Al3PAs2 in Cm | PET-OMAD-S (machine-learned potential) | Hill shear modulus: 37.60 GPa | isotropic Young's modulus in the Voigt–Reuss–Hill (VRH) scheme: 96.10 GPa | highest Γ-point phonon frequency of the simulation cell: 408.9 cm-1 | energy per atom referenced to the Imm2 atomic arrangement: 1.859 meV atom⁻¹ | isotropic Poisson ratio (VRH): 0.278 | Vickers hardness HV from an empirical formula: 5.678 GPa
Cs2Sn2BrCl5 in I4/mmm | HSE06@PBE | calculated smallest valence-to-conduction band gap at the same k-point: 1.117 eV
AgCrS2 (silver chromium disulfide) in C2/m, biaxially strained by +2.4% in the (001) plane, cell otherwise fixed | DFT (PBEsol) | magnetic moment: 0.00 μB/atom
hafnium zirconium rhenium silicide (HfZrRe2Si2) in Amm2, -1.5% [100] uniaxial strain | DFT (PBEsol) | average DOS within approximately ±0.4 eV of the Fermi level: 0.254 states/eV per atom
lead zirconium titanium oxide (Pb3ZrTi2O9) in Pmm2, (010) plane strained biaxially by -4.5% | DFT (PBEsol) | longest Zr bond length in the first coordination shell: 2.162 angstrom | strain perpendicular to the (010) plane: 3.335 %
Na3PS4 (sodium thiophosphate) in P-421c, P = 3 GPa | HSE06@PBE | calculated E_gap: 3.08 eV; vs measured: Na3PS4 (P-421c) at ambient pressure: band gap 4.05 eV (powder, UV-vis diffuse reflectance)
In2Ga2SSe3 in P3m1 | SevenNet-0+D3(BJ) (machine-learned potential) | elastic constant C44: 6.92 GPa
ordered Sn0.5625Si0.4375 in Cm, (001) plane strained biaxially by +2.4% | r2SCAN meta-GGA | mean atomic volume: 28.9 A^3/atom
AuZn2 in I4/mmm, +1.5% uniaxial strain along [110] | vdW-DF-cx | lowest zone-center optical phonon frequency (negative if imaginary): 107.3 cm-1
CsGeClI2 in Pmmm | DFT (PBE) | mean atomic volume: 39.2 A^3/atom
ordered Hg0.5Zn0.5Se in P63mc | PET-MAD-S 1.6 (machine-learned potential) | elastic constant C44: 17.78 GPa | isotropic Poisson ratio (VRH): 0.334 | polycrystalline longitudinal sound velocity: 3.400 km/s | polycrystalline transverse sound velocity: 1.696 km/s | elastic-constant Debye temperature TD: 191.0 K
SnSb2Te4, ultrathin sheet, under an in-plane biaxial strain of +1.5% | HSE06@PBE | electron affinity χ: 4.36 eV
Ca4SiIBr3 in P-43m | DFT-LDA | calculated smallest valence-to-conduction band gap at the same k-point: 0.379 eV
Ga2AlPAs2 in Pm, biaxially strained by +2% in the (001) plane, cell otherwise fixed | GFN1-xTB (tight binding) | strain-induced change in total energy: 7.856 meV atom⁻¹ | mean in-plane stress σ∥ (positive = tensile): 2.689 GPa
fluorite-type SnO2 in Fm-3m | optB88-vdW | mean atomic volume: 11.6 A^3/atom; vs measured: SnO2 (P42/mnm): volume 11.97 Å³/atom (diffraction)
CaPbZrTiO6 in Pm, +3% biaxial strain in the (010) plane, other dimensions held | SCAN (remark: doubtful) | orientationally averaged effective hole mass (harmonic average): 1.701 mₑ
orthorhombic MnCoSi | DFT (PBE) | volumetric mass density: 6.591 g/cm^3 | mean nearest-neighbour distance: 2.342 angstrom | lattice parameter a: 5.718 angstrom | lattice constant b: 3.648 angstrom | lattice parameter c: 6.858 angstrom | ⟨dNN⟩ (Mn site, 16-fold coordination): 2.783 angstrom; vs measured: a = 5.863, b = 3.689, c = 6.859 Å (polycrystal, 295 K, X-ray diffraction, on the paper's own axes)
β-molybdenum digermanide in I4/mmm, (001) plane strained biaxially by -0.5% | r2SCAN+rVV10 | average DOS within approximately ±0.2 eV of the Fermi level: 0.190 states/eV per atom | ⟨vF⟩: 4.078 10⁵ m/s
potassium silver nickel fluoride (K2AgNiF6) in Fm-3m | RPBE | magnetic moment: 0.10 μB/atom
rhombohedral antimony in R-3m, -1% [11-20] uniaxial strain | DFT (PBEsol) | average transverse strain: 0.348 %
ordered Nb0.75Ta0.25O2 in C222 | r2SCAN meta-GGA | longest O bond length in the first coordination shell: 2.229 angstrom
intermetallic Ag3Zn3AlSn in Pm | SevenNet-0 (machine-learned potential) | Hill shear modulus: 10.96 GPa | isotropic Young's modulus in the Voigt–Reuss–Hill (VRH) scheme: 31.15 GPa | isotropic Poisson ratio (VRH): 0.421 | polycrystalline longitudinal sound velocity: 3.260 km/s | polycrystalline transverse sound velocity: 1.203 km/s | elastic-constant Debye temperature TD: 154.5 K
In2AlP2As in P3m1, (0001) plane strained biaxially by -1.5% | SevenNet-0 (machine-learned potential) | mean atomic volume: 24.9 A^3/atom
Ti4FeIr2Ni in R-3m | DFT (PBE) | average DOS within approximately ±0.2 eV of the Fermi level: 0.794 states/eV per atom | spin polarization P close to the Fermi level: 17.57 % | maximum spin magnetic moment on a single atom: 1.321 μ_B